Computed values

crystal & symmetry & system & functional & remark & result & experiment \\
\hline
Ce$_{2}$Co$_{3}$Ge$_{5}$ & Ibam, no. 72 & - & DFT-r2SCAN & the magnetic order is undecided & net magnetization 0.00 μB per atom & - \\
YRh$_{3}$B$_{2}$ & P6/mmm, no. 191 & neutral point defect V$_\text{Y}$ & DFT-r2SCAN & - & change in net magnetic moment per vacancy 0.00 Bohr magnetons & - \\
Co9Si4B2 & I-42m & (101) surface & DFT-r2SCAN & - & surface formation energy 2.41 J m⁻² & - \\
Sr$_{2}$NiUO$_{6}$ & P2$_{1}$/c, no. 14 & - & HSEsol & - & volume 13.1 Å³ per atom & - \\
PtAu$_{5}$(11$\bar{2}$) surface & C2/m, no. 12 & slab: large & RPBE & - & RPBE-calculated adsorption energy E$_{ads}$ for OH 1.10 eV; RPBE-calculated adsorption energy E$_{ads}$ for OOH 4.21 eV; DFT-RPBE adsorption energy of OH relative to that of OOH -3.112 eV & - \\
Er$_{2}$PdGa$_{3}$ & Cm, no. 8 & - & DFT-PBEsol & - & volume 18.9 Å³ per atom & - \\
ThNi$_{2}$Zn$_{9}$(210) surface & I4$_{1}$/amd, no. 141 & - & the study of adsorption in HSE06+D4 (starting from r²SCAN's structures) & - & OH adsorption energy (HSE06+D4) -1.80 eV; adsorption energy of chlorine from HSE06 with the D4 dispersion correction -2.52 eV; HSE06-D4 adsorption energy of Cl relative to that of OH -0.71 eV & - \\
Tl$_{3}$AsO$_{4}$ & P6$_{3}$, no. 173 & - & DFT-HSE06 & - & calculated band gap 3.38 eV & - \\
Sc$_{3}$Se(230) surface & Pnma, no. 62 & - & DFT-r2SCAN & - & surface formation energy 1.20 J m⁻² & - \\
CuCdGaS3 & Cm & Mg on Ga's site & the study of a defect (r²SCAN, against HSE06's band edges) & - & energy of formation of the defect with the Fermi energy at the gap centre, in the growth limit that favours it 0.14 eV; ΔH$_{f}$ of the defect at E$_{F}$ = E$_{VBM}$ + E$_{g}$/2 on its energetically preferred site, in its most favorable growth limit 0.14 eV & - \\
Pt9Ag17As & R3m & - & DFT-PBEsol & - & crystallographic density D$_{x}$ 14.09 g/cm^3; formation energy with respect to competing phases 37 meV atom⁻¹; DOS(E$_{F}$) 0.44 per eV per atom & - \\
Ti$_{6}$AlSi & P$\bar{6}$m2, no. 187 & - & DFT-r2SCAN & - & ΔE$_{f}$ -0.38 eV/atom & - \\
Ag$_{24}$IrP$_{7}$Te$_{32}$ & P1, no. 1 & - & r²SCAN+rVV10 & - & ΔE$_{f}$ 0.04 eV/atom & - \\
MnCoNiSn & P4/nmm, no. 129 & - & DFT-r2SCAN & - & ΔE$_{f}$ -0.22 eV/atom & - \\
Ag$_{2}$VO$_{2}$(PO$_{4}$) & C2/m, no. 12 & (100) surface & DFT-r2SCAN & - & surface formation energy 0.42 J m⁻² & - \\
LaIrCu & Imma & (101) surface & DFT-r2SCAN & perhaps lowered by a distortion & surface formation energy 1.17 J m⁻² & - \\
RbSbSe$_{2}$ & P$\bar{1}$, no. 2 & - & DFT-HSE06 & - & calculated band gap 2.18 eV & - \\
Ba$_{2}$Zn$_{2}$(PO$_{4}$)$_{2}$(SeO$_{3}$) & P2$_{1}$/c, no. 14 & - & DFT-r2SCAN & - & net magnetization 0.00 μB per atom & - \\
Gd$_{4}$Ga$_{2}$O$_{9}$ & P2$_{1}$/c, no. 14 & - & DFT-HSE06 & - & ΔE$_{f}$ -3.05 eV/atom & - \\
RaSr(O2)2 & C2/m & - & r²SCAN+rVV10 & - & net magnetization 0.00 μB per atom & - \\
CeRuAsN & P4/nmm, no. 129 & - & DFT-r2SCAN & - & volume 17.1 Å³ per atom & - \\
Ti4SnC3 & P63/mmc & (10-12) surface & DFT-r2SCAN & - & surface formation energy 2.02 J m⁻² & - \\
β-Ta & P4$_{2}$/mnm, no. 136 & - & DFT-r2SCAN & - & G-modulus 66 GPa; E-modulus 178 GPa & Ta (P42/mnm): Young's modulus = 188 GPa (film, nanoindentation); Ta (bcc, Im-3m): shear modulus = 69.2 GPa (polycrystal, 298 K) \\
CaCl2-type PtO$_{2}$ & - & - & DFT-HSE06 & - & calculated band gap 2.04 eV & PtO2 (P-3m1): band gap = 1.8 eV (nanostructure, quoted from Jin et al.) \\